CAM-B3LYP predicts that orthorhombic ordered CsPbICl1.5Br0.5 [Amm2, No. 38] ([100], [001] shear strain component = +3.6%) (remark: without LO-TO splitting) has a highest-frequency Γ mode without LO–TO splitting of 214 cm-1. DFT (PBEsol) predicts that TiRhBi [F-43m] (remark: without LO-TO splitting) has a highest-frequency Γ mode without LO–TO splitting of 211 cm-1. DFT (PBEsol) predicts that YVO4 [I41/amd] (at 1.5 GPa) (remark: without LO-TO splitting) has a highest-frequency Γ mode without LO–TO splitting of 907 cm-1. In the lab, YVO4 (I41/amd) at ambient pressure shows a highest zone-centre phonon of 891 cm⁻¹ (powder, FT-Raman). DFT (PBEsol) gives orthorhombic Sc2Se2Te [Immm, No. 71] (remark: without LO-TO splitting) a highest-frequency Γ mode without LO–TO splitting of 253 cm-1. r2SCAN meta-GGA predicts that LiAl2TaO6 [Pnnm] (remark: without LO-TO splitting) has a highest-frequency Γ mode without LO–TO splitting of 972 cm-1. MACE-MPA-0 (machine-learned potential) predicts that TaCoSi [Cmcm] (remark: without LO-TO splitting) has a highest-frequency Γ mode without LO–TO splitting of 418 cm-1. DFT (PBEsol) predicts that orthorhombic ordered WSi0.5Ge0.5 [Pmmm, No. 47] (same cell size and shape as Ti2SiGe) (remark: without LO-TO splitting) has a highest-frequency Γ mode without LO–TO splitting of 296 cm-1. r2SCAN meta-GGA predicts that orthorhombic CaSn2Se3 (calcium tin selenide) [Immm, No. 71] ([001], [010] shear strain component = +2.25%) (remark: doubtful: the cell may not be fully relaxed; without LO-TO splitting) has a highest-frequency Γ mode without LO–TO splitting of 186 cm-1. MACE-MPA-0 (machine-learned potential) gives tetragonal Ca2AuPd intermetallic [P4/mmm, No. 123] (remark: without LO-TO splitting) a highest-frequency Γ mode without LO–TO splitting of 179 cm-1. r2SCAN meta-GGA predicts that monoclinic ordered RbIBr0.5Cl0.5 [Cm, No. 8] ([001], [010] shear strain component = +3.38%) (remark: without LO-TO splitting) has a highest-frequency Γ mode without LO–TO splitting of 183 cm-1. r2SCAN meta-GGA predicts that tetragonal W3Al4 intermetallic [I4/mmm, No. 139] (same cell size and shape as W3Si4) (remark: without LO-TO splitting) has a highest-frequency Γ mode without LO–TO splitting of 427 cm-1. HSE06 hybrid DFT gives L12 TiIr3 [Pm-3m] (remark: without LO-TO splitting) a highest-frequency Γ mode without LO–TO splitting of 205 cm-1. r2SCAN meta-GGA gives trigonal ordered CdPbS0.5Se1.5 [P3m1, No. 156] (remark: without LO-TO splitting) a highest-frequency Γ mode without LO–TO splitting of 215 cm-1. r2SCAN meta-GGA gives HfAu4 [I4/m] (+1% uniaxial strain along [001], other dimensions held) (remark: without LO-TO splitting) a highest-frequency Γ mode without LO–TO splitting of 134 cm-1. SG4 gives monoclinic CsHSe [P21/m, No. 11] (remark: without LO-TO splitting) a highest-frequency Γ mode without LO–TO splitting of 2311 cm-1. r2SCAN+D3(BJ) predicts that trigonal HfSn4S6Se4 [P3m1, No. 156] (remark: without LO-TO splitting) has a highest-frequency Γ mode without LO–TO splitting of 352 cm-1. DFT (PBEsol) gives monoclinic ordered Cs0.5Rb0.5AuTeSe2 [C2, No. 5] (remark: without LO-TO splitting) a highest-frequency Γ mode without LO–TO splitting of 230 cm-1. DFT (PBEsol) predicts that rhombohedral Mg2Pb2SnS5 (magnesium lead tin sulfide) [R3m, No. 160] (+2.4% strain along [0001], no Poisson relaxation) (remark: without LO-TO splitting) has a highest-frequency Γ mode without LO–TO splitting of 311 cm-1. DFT (PBEsol) gives tetragonal B7N5P2 [I-4m2, No. 119] (under 5 GPa pressure) (remark: without LO-TO splitting) a highest-frequency Γ mode without LO–TO splitting of 1133 cm-1. DFT (PBEsol) predicts that tetragonal TiCo2Pt intermetallic [P4/mmm, No. 123] (ε_biax = -2.25% in the (001) plane, all other strains zero) (remark: doubtful: the cells may be in different spin or electronic states, so their differences needn't come from the stated change; without LO-TO splitting) has a highest-frequency Γ mode without LO–TO splitting of 286 cm-1. DFT (PBEsol) gives Hg6ZnS2Se5 [R3m] (+2.25% shear strain between [0001] and [1-100]) (remark: without LO-TO splitting) a highest-frequency Γ mode without LO–TO splitting of 259 cm-1. MACE-MPA-0 (machine-learned potential) gives Hg2GeSiSb4 [I-4] (remark: without LO-TO splitting) a highest-frequency Γ mode without LO–TO splitting of 268 cm-1. CHGNet 0.3.0 (machine-learned potential) predicts that Mn5Al2 [C2/m] (at 6 GPa) (remark: without LO-TO splitting) has a highest-frequency Γ mode without LO–TO splitting of 387 cm-1. DFT (PBEsol) predicts that tetragonal Al4NSb3 [I-42m, No. 121] (+4.5% strain along [110], no Poisson relaxation) (remark: without LO-TO splitting) has a highest-frequency Γ mode without LO–TO splitting of 529 cm-1. PET-MAD-S 1.6 (machine-learned potential) gives orthorhombic Ti2Mg intermetallic [Cmcm, No. 63] (remark: without LO-TO splitting) a highest-frequency Γ mode without LO–TO splitting of 306 cm-1. DFT (PBEsol) predicts that rhombohedral Rb2AuBr (rubidium gold bromide) [R3m, No. 160] (remark: without LO-TO splitting) has a highest-frequency Γ mode without LO–TO splitting of 95 cm-1. PET-OMat-S (machine-learned potential) gives cubic TiNH [F-43m, No. 216] ([001], [110] shear strain component = +3%) (remark: without LO-TO splitting) a highest-frequency Γ mode without LO–TO splitting of 1149 cm-1. MACE-MPA-0 (machine-learned potential) predicts that In3GaSb2As6 [P3m1] (on the lattice of In3GaAl2As6) (remark: without LO-TO splitting) has a highest-frequency Γ mode without LO–TO splitting of 272 cm-1. r2SCAN meta-GGA predicts that Y2BiO2 [I4/mmm] (+3% uniaxial strain along [100]) (remark: doubtful: the k-mesh, or the interpolation on it, may be too coarse; without LO-TO splitting) has a highest-frequency Γ mode without LO–TO splitting of 533 cm-1. DFT (PBEsol) predicts that orthorhombic Ru2Ir2Co intermetallic [Immm, No. 71] (remark: without LO-TO splitting) has a highest-frequency Γ mode without LO–TO splitting of 244 cm-1. DFT (PBEsol) predicts that BeMg3O4 [I-42m] (remark: without LO-TO splitting) has a highest-frequency Γ mode without LO–TO splitting of 639 cm-1. MACE-MPA-0 (machine-learned potential) predicts that hexagonal LiTaO2 (lithium tantalum oxide) [P63/mmc, No. 194] (remark: without LO-TO splitting) has a highest-frequency Γ mode without LO–TO splitting of 574 cm-1.